First-principles data

With r2SCAN+rVV10, we obtain for MoAu<sub>6</sub>Al intermetallic (P4/mmm, No. 123) (remark: not the ground state) a density of states within about 0.2 eV of the Fermi energy of 0.402 states/eV per atom, a spin polarization around the Fermi energy of -30.42 % and a largest on-site spin moment of 2.637 Bohr magnetons.

With B3LYP, we obtain for the gallium aluminum phosphide GaAl<sub>2</sub>P<sub>3</sub> (Imm2, No. 44) (+1% uniaxial strain along [100]) a calculated band gap E<sub>g</sub> of 2.87 eV.

With evGW0@r2SCAN, we obtain for MgB<sub>2</sub>GeN<sub>4</sub> (I-42m, No. 121) (+2.4% uniaxial strain along [100], other dimensions held) a calculated band gap E<sub>g</sub> of 4.56 eV.

With r²SCAN, we obtain for the rubidium potassium zinc oxide RbKZnO<sub>2</sub> (I4mm, No. 107) a cell volume per atom of 21.6 Å³ per atom.

With GGA-PBEsol, we obtain for Pt<sub>3</sub>Au<sub>2</sub> intermetallic (P-3m1, No. 164) a density of states within about 0.2 eV of the Fermi energy of 0.964 states/eV per atom, a Hill shear modulus of 48.51 GPa, an E<sub>Hill</sub> of 136.3 GPa, an elastic constant C<sub>11</sub> of 361.3 GPa, an elastic constant C<sub>12</sub> of 200.1 GPa and an elastic constant C<sub>13</sub> of 178.3 GPa.

With GGA-PBEsol, we obtain for NbNiPt intermetallic (C2/c, No. 15) (+1.5% biaxial strain in the (001) plane) (remark: without LO-TO splitting) a highest phonon wavenumber at q = 0 (without LO–TO splitting) of 277 1/cm.

Calculations on Mg6SeSTe4 (C2/m) with PET-OMAD-S (machine-learned potential) yield an E<sub>f</sub> of -0.97 eV per atom.

With HSE, we obtain for Cd<sub>2</sub>PtAg intermetallic (P4/mmm, No. 123) a density of states within about 0.2 eV of the Fermi energy of 0.242 states/eV per atom.

Calculations on TiTa2Mo6 (P-31m) with GGA-PBEsol yield a Hill shear modulus of 91.61 GPa, an E<sub>Hill</sub> of 244.2 GPa, an elastic constant C<sub>11</sub> of 368.6 GPa, an elastic constant C<sub>12</sub> of 168.8 GPa, an elastic constant C<sub>13</sub> of 200.9 GPa and an elastic constant C<sub>33</sub> of 316.8 GPa.

Calculations on MgZnIn (F-43m) with PET-OMat-S (machine-learned potential) (remark: without LO-TO splitting) yield a highest phonon wavenumber at q = 0 (without LO–TO splitting) of 193 1/cm.

With r2SCAN+SOC, we obtain for SnPb3Se3Te (R3m) a cell volume per atom of 33.6 Å³ per atom.

Calculations on Sr2TiZrO6 (C2/m) with SOGGA (remark: doubtful) yield a hole effective mass m<sub>h</sub>* harmonically averaged over directions of 1.953 m_0.

With SevenNet-l3i5+D3(BJ) (machine-learned potential), we obtain for PNO<sub>2</sub>F<sub>6</sub> (C2/m, No. 12) (at 1 GPa) (remark: without LO-TO splitting) a highest phonon wavenumber at q = 0 (without LO–TO splitting) of 2425 1/cm.

Calculations on the strontium zinc silicide SrZnSi<sub>3</sub> (I4mm, No. 107) with HSE yield a calculated band gap E<sub>g</sub> of 0.00 eV.

Calculations on HfNbCGa (P6<sub>3</sub>mc, No. 186) (on the lattice of HfNbCSn) with r²SCAN yield a basal-plane ρ<sub>e</sub>-ph at 300 K of 36.13 μΩ cm, a c-axis resistivity due to electron-phonon scattering at 300 K of 34.08 μΩ cm, a λ of 0.343 and a conduction-electron mean free path at 300 K of 6.973 nm.

Calculations on ZrTiNbAu (P4mm) with r²SCAN yield an E<sub>f</sub> of -0.28 eV per atom.

Calculations on the indium aluminum antimonide InAl<sub>4</sub>Sb<sub>5</sub> (Imm2, No. 44) with r2SCAN+SOC (remark: doubtful) yield an electron band mass of 0.30 m_0.

With GGA-PBEsol, we obtain for rock-salt zirconium monosulfide (Fm-3m, No. 225) a cell volume per atom of 17.2 Å³ per atom. Measurements on ZrS (P4/nmm) find a volume of 19.88 Å³/atom (diffraction).

With AM05, we obtain for the beryllium gallium boride BeGaB (F-43m, No. 216) (remark: without LO-TO splitting) a highest phonon wavenumber at q = 0 (without LO–TO splitting) of 470 1/cm.

With mBEEF, we obtain for Ag3InAl2Se6 (I-4) a calculated band gap E<sub>g</sub> of 1.39 eV.

With LDA, we obtain for AuGeAs<sub>2</sub> (C2/m, No. 12) (+0.75% biaxial strain in the (010) plane) a density of states within about 0.2 eV of the Fermi energy of 0.347 states/eV per atom and a Fermi velocity averaged over the Fermi surface of 8.913 10⁵ m/s.

With PET-OMat-S (machine-learned potential), we obtain for cubic cadmium selenide (F-43m, No. 216) (-0.8% uniaxial strain along [111]) a lattice thermal conductivity (κ<sub>xx</sub> + κ<sub>yy</sub> + κ<sub>zz</sub>)/3 at 300 K of 9.872 W/(m·K), an in-plane (⊥ c) lattice thermal conductivity at 300 K of 9.859 W/(m·K), a c-axis phonon thermal conductivity κ<sub>ph</sub> at T = 300 K of 9.899 W/(m·K) and a Tr(κ<sub>L</sub>)/3 at 300 K with zero isotopic mass variance of 10.16 W/(m·K). Experiment gives unstrained CdSe (hexagonal, P63mc) a thermal conductivity of 0.09 W/(cm K) and a thermal conductivity of 6.9 W/(m K) (single crystal, along c). Experiment gives unstrained CdSe (hexagonal, point group 6mm, P63mc) a thermal conductivity of 6.2 W/(m K) (single crystal, in the basal plane, 293 K).

Calculations on the scandium gallium aluminum nitride Sc<sub>3</sub>GaAlN<sub>5</sub> (I4mm, No. 107) with HSE yield a calculated E<sub>g</sub> (direct) of 1.416 eV.

Calculations on Al<sub>2</sub>CTe (P-4m2, No. 115) with r²SCAN yield a density of states within about 0.2 eV of the Fermi energy of 0.158 states/eV per atom and a Fermi velocity averaged over the Fermi surface of 3.708 10⁵ m/s.

Calculations on TiPtAl (P63/mmc) (-1.2% uniaxial strain along [11-20]) with rev-vdW-DF2 yield a density of states within about 0.2 eV of the Fermi energy of 0.703 states/eV per atom.

With r2SCAN+rVV10, we obtain for ZnCd<sub>2</sub>MgSO<sub>3</sub> (Pm, No. 6) a cell volume per atom of 15.6 Å³ per atom.

With HSE, we obtain for HfZr<sub>2</sub> intermetallic (P6/mmm, No. 191) a cell volume per atom of 22.7 Å³ per atom.

With GGA-PBEsol, we obtain for Ta6V2CrCo3 (Immm) an energy of mixing ΔE<sub>mix</sub> (reference states: Ta<sub>2</sub>CrCo and Ta<sub>2</sub>VCo, both in space group Fm-3m) of 0.218 meV/atom, an isotropic Poisson ratio (VRH) of 0.328, a longitudinal sound speed in the polycrystalline material of 5.011 km s⁻¹, a v<sub>t</sub> (polycrystal) of 2.536 km s⁻¹ and an elastic-constant Debye temperature T<sub>D</sub> of 348.8 K.

Calculations on Sn<sub>2</sub>MgS<sub>2</sub>Se (I4/mmm, No. 139) with r²SCAN yield a cell volume per atom of 23.9 Å³ per atom.

Calculations on SrZn<sub>2</sub> intermetallic (P4/nmm, No. 129) (on the lattice of SrAl2) with OFR2 yield a density of states within about 0.2 eV of the Fermi energy of 0.691 states/eV per atom.

Calculations on the scandium silver sulfide ScAgS<sub>2</sub> (P3m1, No. 156) with GGA-PBEsol yield a static ε<sub>r</sub> of 18.3.

With r²SCAN, we obtain for the hafnium gallium selenide HfGaSe (P4/nmm, No. 129) a basal-plane ρ<sub>e</sub>-ph at 300 K of 17.75 μΩ cm, a c-axis resistivity due to electron-phonon scattering at 300 K of 304.6 μΩ cm, a λ of 0.597 and a conduction-electron mean free path at 300 K of 7.287 nm.